Calculated properties

Formula & Symmetry & Case & Functional & Remark & Result & observed \\
\hline
Mg₄Ba₂Ge₃ & P6̄2m, #189 & - & r2SCAN & - & shear modulus μ 31 GPa; elastic modulus (E) 76 GPa & - \\
NbTaO₅ & Cc, #9 & - & HSE06 & - & calculated energy band gap 4.36 eV & - \\
AlLaBr₆ & Pnna, #52 & - & PBEsol ΔSCF, scaled to measurement & - & predicted lowest Ce³⁺ 4f → 5d excitation energy 3.53 eV & - \\
indium phosphate & I4₁/a, #88 & - & r2SCAN & - & calculated energy band gap 3.20 eV & InPO4 (orthorhombic, Cmcm): band gap = 4.5 eV \\
Sc₃CO₂ & C2/m, #12 & - & r2SCAN & - & surface energy for the energetically favored orientation and termination 1.27 J/m^2; work function Φ for the most stable facet and termination 1.75 eV & - \\
FeZrSb & F4̄3m, #216 & - & r2SCAN & - & compression modulus 115 GPa & - \\
(001)-oriented AgHf₆C₄S₄ surface & P2/m, #10 & - & r2SCAN & - & electron work function 3.95 eV & - \\
CrMn₂CuO₆ & C2/m, #12 & - & r2SCAN & - & net magnetization 0.00 μB/atom & - \\
Sn₄Sc₁₈N₁₇ & P3̄m1, #164 & - & r2SCAN+rVV10 & - & formation energy -1.99 eV/atom & - \\
Ta₂TiN₅ & Cmcm, #63 & - & r2SCAN & the magnetic order is undecided & maximum local magnetic moment 0.13 μ_B; saturation magnetic polarisation Js 0.07 T; magnitude of the spin polarization at the Fermi level 36 %; min(E_non-FM) − EFM 1 meV per magnetic atom & - \\
cadmium silicon phosphide & Pca2₁, #29 & Ag at the Cd position & r2SCAN+rVV10, against HSE06's band edges & - & deepest defect transition level, from the nearer of the VBM and CBM 0.59 eV; donor level below the CBM 2.10 eV; Ag acceptor binding energy measured from the VBM 0.59 eV & - \\
gadolinium oxide & R3̄c, #167 & - & HSE06 & - & calculated energy band gap 5.55 eV & Gd2O3 (Ia-3): band gap = 5.6 eV \\
(011)-oriented ReSm₂BC surface & Pnma, #62 & - & r2SCAN & - & electron work function 2.04 eV & - \\
Ca2SnS4 & Pbam & (010) surface & r2SCAN+rVV10 & - & surface energy 0.72 J/m^2 & - \\
AuBe7Si & P-3m1 & (0001) surface & r2SCAN & - & surface energy 0.31 J/m^2 & - \\
hexagonal La2O3 & P-3m1 & (0001) surface & r2SCAN & on (0001), next to La and O & ΔE‡_diss from H₂(g) (r²SCAN) 0.81 eV; r2SCAN H₂* dissociation barrier 0.87 eV; ETS for H₂ dissociation in r2SCAN 0.81 eV; r²SCAN co-adsorption energy of adjacent H₂ fragments 0.69 eV & - \\